How well do first-principles methods describe Ti2PTe2 (R-3m)?

Resistivity at 300 K
- calculated, GGA-PBEsol: 43.63 μΩ cm
- expt.: 114 μΩ cm (rhombohedral tetradymite type, single crystal, in the basal plane, 300 K, four-point ac resistivity)

Lattice constant a
- calculated, PBE+D3(BJ): 3.594 Å
- calculated, r2SCAN+D3(BJ): 3.627 Å
- expt.: 3.639 Å (3R-Ta2CS2 type, hexagonal setting, powder X-ray diffraction)

Band gap
- calculated, optB88-vdW: 0.00 eV
- calculated, r2SCAN+D4: 0.00 eV
- calculated, HSE06+D3: 0.00 eV
- calculated, GGA-PBE: 0.00 eV
- calculated, r2SCAN+rVV10: 0.00 eV
- calculated, r²SCAN: 0.00 eV
- calculated, r2SCAN+D3: 0.00 eV
- calculated, PBE+D3(BJ): 0.00 eV
- calculated, r2SCAN+D3(BJ): 0.00 eV
- calculated, optB86b-vdW: 0.00 eV
- calculated, rev-vdW-DF2: 0.00 eV
- calculated, LDA (VWN): 0.00 eV
- calculated, LDA: 0.00 eV
- expt.: 0 eV (rhombohedral tetradymite type, metallic, no gap)

Lattice constant c
- calculated, PBE+D3(BJ): 27.71 Å
- calculated, r2SCAN+D3(BJ): 28.69 Å
- expt.: 28.488 Å (3R-Ta2CS2 type, hexagonal setting, powder X-ray diffraction)